Computed values

## orthorhombic FeRuSiZr (space group Imm2, #44)
AM05 results
average volume per atom: 13.6 Å³/atom

## rhombohedral CrTi₂V₃ (space group R-3m, #166)
HSE06 results
average volume per atom: 14.2 Å³/atom

## monoclinic N₂Nb₂TiZr (space group Pm, #6)
PBEsol results
average volume per atom: 13.4 Å³/atom

## Sc2Au2CuAg (space group I4/mmm)
r2SCAN results
average volume per atom: 17.5 Å³/atom

## cubic Ag₃O₄Sb (space group P-43n, #218), under uniaxial strain of +1% in the [110] direction
HSE12 results
average volume per atom: 15.8 Å³/atom

## rhombohedral B₃Mo (space group R-3m, #166)
HSE12s results
average volume per atom: 9.0 Å³/atom

## monoclinic AsAu₄Ba₂Ca₂P₃ (space group Cm, #8)
HSE06 results
average volume per atom: 23.5 Å³/atom

## tetragonal N₂NbZr (space group P4/mmm, #123)
optB88-vdW results
remark: doubtful: the pseudopotential, basis or grid may have caused an error
average volume per atom: 11.6 Å³/atom

## tetragonal Co₂NiPtRu₂ (space group P4/mmm, #123)
PBEsol results
average volume per atom: 12.3 Å³/atom

## monoclinic NbSTe (space group P2/m, #10)
rVV10 results
average volume per atom: 23.9 Å³/atom

## Ta4Mn (space group I4/m)
PBEsol results
average volume per atom: 16.2 Å³/atom

## rhombohedral CuIn₄SSb₄ (space group R3m, #160)
r2SCAN results
average volume per atom: 31.5 Å³/atom

## orthorhombic Li₂NaO₉ (space group Imm2, #44)
BLYP results
average volume per atom: 11.5 Å³/atom

## Y2RhSi2 (space group P4/mbm)
AM05 results
average volume per atom: 18.5 Å³/atom

## rhombohedral Ba₂CdCu (space group R3m, #160)
HSE06 results
average volume per atom: 42.5 Å³/atom

## trigonal BaGa₂MgZn₂ (space group P-3m1, #164)
PBEsol results
average volume per atom: 21.5 Å³/atom

## AlB₂Mn₂ MAB phase
PET-OMat-S (machine-learned potential) results
average volume per atom: 9.0 Å³/atom
measured: volume = 9.35 Å³/atom (diffraction)

## cubic GaNbPt (space group F-43m, #216)
PBEsol results
average volume per atom: 17.9 Å³/atom

## rhombohedral MoTa₄ (space group R-3m, #166)
optB86b-vdW results
average volume per atom: 17.4 Å³/atom

## monoclinic LiO (space group C2/m, #12)
r2SCAN results
average volume per atom: 8.8 Å³/atom
measured: LiO (P63/mmc): volume = 8.37 Å³/atom (diffraction)

## rhombohedral HfHgSe₂ (space group R-3m, #166)
PBE0 results
average volume per atom: 33.2 Å³/atom

## orthorhombic IrSi₂Ti (space group Pmc2₁, #26)
MS2 results
average volume per atom: 14.0 Å³/atom

## tetragonal Ba₂O₆SbTl (space group I4/m, #87), at a pressure of 4 GPa
PBEsol results
average volume per atom: 14.4 Å³/atom

## tetragonal Ba₂CuN₂ (space group I4/mmm, #139)
r2SCAN results
average volume per atom: 21.4 Å³/atom

## cubic GaNiSn (space group F-43m, #216)
MS-B86bl results
average volume per atom: 17.2 Å³/atom

## LiAgZnGeTe4 (space group I-4)
PBEsol results
average volume per atom: 29.1 Å³/atom

## hexagonal LiO₂Rb (space group P6₃/mmc, #194)
SevenNet-0 (machine-learned potential) results
average volume per atom: 14.1 Å³/atom

## rhombohedral Hg₄S₂SeTe (space group R3m, #160)
LDA results
average volume per atom: 27.8 Å³/atom

## tetragonal Ag₂Mg₃Rh (space group P4/mmm, #123)
r2SCAN results
average volume per atom: 16.9 Å³/atom

## Zr2CuPdAl2 (space group C2/m)
SevenNet-0 (machine-learned potential) results
average volume per atom: 16.9 Å³/atom

## trigonal C₅HfSi₂W₂ (space group P3m1, #156)
HSE06 results
average volume per atom: 12.4 Å³/atom

## hexagonal AsC₂InV₄ (space group P-6m2, #187)
r²SCAN+D3(BJ)-ATM results
average volume per atom: 12.4 Å³/atom